When AuIn (space group P63/mmc) is calculated with vdW-DF2 (remark: doubtful: it relaxed to a cell whose proportions differ from the given one's by over 8%), the volume is 26.9 Å³ per atom.

When Ba4Pt2ZnCuSb4 (space group Imm2) is calculated with BEEF-vdW, the volume is 31.1 Å³ per atom.

When stannite copper cadmium tin sulphide (ε_[001] = +2.4%, uniaxial) is calculated with PBE0, the volume is 21.6 Å³ per atom.

We ran HSE06+D3(BJ) on SbNTe (space group P21/c) (+1% biaxial strain in the (001) plane) and found that its volume is 32.9 Å³ per atom.

We ran PET-OMat-S (machine-learned potential) on In$_7$P$_2$As$_3$Sb$_2$ (space group R3m) and found that its volume is 30.6 Å³ per atom.

We ran HISS on Ag$_2$CoSnS$_4$ (silver cobalt tin sulfide) (space group I-42m) and found that its volume is 22.9 Å³ per atom.

When the Ba-Ag-Au-Ga compound BaAgAu$_2$Ga (space group I-4m2) is calculated with PET-OMat-S (machine-learned potential), the volume is 24.8 Å³ per atom.

We ran LDA on Pt4Si3Ge5 (space group P-43m) and found that its volume is 16.9 Å³ per atom.

We ran PBEsol on the Y-Cu compound Y$_3$Cu$_2$ (space group Cmmm) and found that its volume is 23.1 Å³ per atom.

When lanthanum indium oxide (space group Imma) is calculated with SCAN+rVV10, the volume is 14.0 Å³ per atom. In the lab, LaInO3 (Pnma) shows a volume of 13.97 Å³/atom (295 K, diffraction).

We ran LDA on TaN (space group P-62m) (+1.6% biaxial strain in the (0001) plane) and found that its volume is 11.4 Å³ per atom. In experiments on unstrained TaN (P-62m), the volume is 11.34 Å³/atom (diffraction).

We ran MACE-MPA-0 (machine-learned potential) on Sr$_2$BiH$_2$ (strontium bismuth hydride) (space group I4/mmm) and found that its volume is 23.9 Å³ per atom.